Benchmark for C8H6ClNO4 (P-1)

Volume. Calculations give 10.34 Å³/atom with r²SCAN+rVV10. In the lab it is 11.35 Å³/atom (293 K, diffraction).